DFT results

CsCl-type CsI [Pm-3m] / BLYP (remark: without LO-TO splitting) / top optical phonon: 36 cm⁻¹ [experimental value: highest zone-centre phonon = 63.7 cm⁻¹ (give or take 1.7)]
cubic ZrO2 [Fm-3m] / PBE0 / lattice constant a: 5.071 Å [experimental value: a = 5.07 Å (fluorite)]
Ba3Cr2O8 [R-3m] / PBE0 / volume: 16 Å³ per atom [experimental value: volume = 15.74 Å³/atom (diffraction)]
Mn2SiO4 [Pnma] / PBE+U / isotropic shear modulus: 46.1 GPa / isotropic Young's modulus: 122 GPa / isotropic Poisson's ratio: 0.320 / elastic constant C11: 147 GPa / elastic constant C12: 80.7 GPa / elastic constant C13: 75.0 GPa [experimental value: shear modulus = 54.6 GPa (ultrasonic resonance), Poisson's ratio = 0.314 (olivine, single crystal, 298 K, Hill average of single-crystal constants, resonance)]